When undoped MgMoO4 (C2/m) is measured, the band gap is 4.97 eV (single crystal, optical absorption edge). At the WC level, a Te(Mo) center (site 1 of 2) in beta-MgMoO4 (sublattice concentration 1/4) shows a computed largest gap near EF of 3.016 eV and a computed energy of the lowest unoccupied state relative to the highest occupied state of 3.016 eV.
At the HSE06 level, Cu3MnO4 (Fmmm) shows a mean density of states in a window of roughly ±0.4 eV centred on EF of 0.186 states/eV per atom, a spin polarization near the Fermi level of 94.16 % and a largest single-site spin moment (m_max) of 3.487 Bohr magnetons.